1. Co3 Cr8 Mn1 O16 (P-4m2): PBE+U largest atomic spin magnetic moment 4.550 μ_B
2. brownmillerite Sr2In2O5 (Ima2), -0.8% uniaxial strain along [100]: r2SCAN mean atomic volume 16 Å³/atom; vs lab value: unstrained Sr2In2O5 (Ima2): volume = 15.46 Å³/atom (diffraction)
3. N1 Se1 Ta1 (P2_1/c): PBEsol mean atomic volume 14 Å³/atom
4. Br5 Cl1 Cs2 Pb1 Sn1 (Amm2): PBE+D3 m_e* 0.16 m₀
5. Fe3 S1 Se2 (Cmcm), on the lattice of Cu3SSe2: PBEsol DOS within ~0.4 eV of E_F 1.085 states/eV per atom, spin polarization near E_F -36.81 %, largest atomic spin magnetic moment 2.750 μ_B
6. ZnMn2O4 (Imma), +1% biaxial strain in the (001) plane: PET-OMat-S (machine-learned potential) mean atomic volume 11 Å³/atom; vs lab value: unstrained ZnMn2O4 (I41/amd): volume = 10.80 Å³/atom (diffraction)
7. As1 In3 P1 Sb1 (Cm), +2.25% biaxial strain in the (001) plane, other dimensions held: HSE06 (remark: doubtful: the step to a band edge, which was taken from another method's bands, may not hold here) calculated band gap 0.0 eV
8. Sn2N (I41/amd): PBE DOS within ~0.2 eV of E_F 0.415 states/eV per atom
9. Co2 V1 (P-3m1): MACE-MPA-0 (machine-learned potential) mean atomic volume 11 Å³/atom
10. GdYBr6, sheet, -0.5% biaxial strain in its plane: PBE E_vac − E_CBM 5.2 eV
11. wurtzite MgO (P63mc): PBE0@PBE calculated band gap 5.9 eV; vs lab value: MgO (Fm-3m): band gap = 7.8 eV
12. alpha-cesium lead tribromide, +1.2% uniaxial strain along [110]: rSCAN calculated direct gap E_g,dir 2.118 eV
13. ZrGeO4 (I-4m2): LDA calculated direct gap E_g,dir 3.544 eV
14. cubic perovskite lead metastannate, at 4 GPa: PBE0 calculated direct gap E_g,dir 4.846 eV; vs lab value: PbSnO3 (Fd-3m) at ambient pressure: band gap = 2.8 eV (powder, UV-vis diffuse reflectance)
15. Ca1 Pb2 Zr2 (P4/nmm): MACE-MPA-0 (machine-learned potential) bulk elastic modulus 52 GPa
16. Gd1 Si4 Y1 (I-4m2), +1.12% shear strain between [001] and [100]: MACE-MPA-0 (machine-learned potential) elastic strain energy 0.306 meV atom⁻¹, shearing stress (τ) 0.466 GPa